Calculated properties

BiSbSe3, sheet, biaxial in-plane strain ε = -1% by DFT (PBEsol) => electron affinity χ 4.8 eV
trigonal ordered MgS0.5Se0.5 in P3m1, no. 156 by TPSS (remark: doubtful: it includes the strain energy of another functional's geometry) => heat of formation -1.4 eV/atom
cubic VMn2Al in Pm-3m, no. 221 by DFT-LDA (remark: doubtful) => density of states within about 0.4 eV of the Fermi energy 0.835 states/eV per atom, highest spin moment of any atom 1.193 Bohr magnetons; vs experiment: VMn2Al (Fm-3m): ordered moment 1.5 μB (for Mn, give or take 0.3, by neutron diffraction)
wurtzite InAs in P63mc, no. 186 by DFT (PBE) => atomic volume 30 Å3/atom; vs experiment: InAs (F-43m): volume 27.79 Å³/atom (diffraction)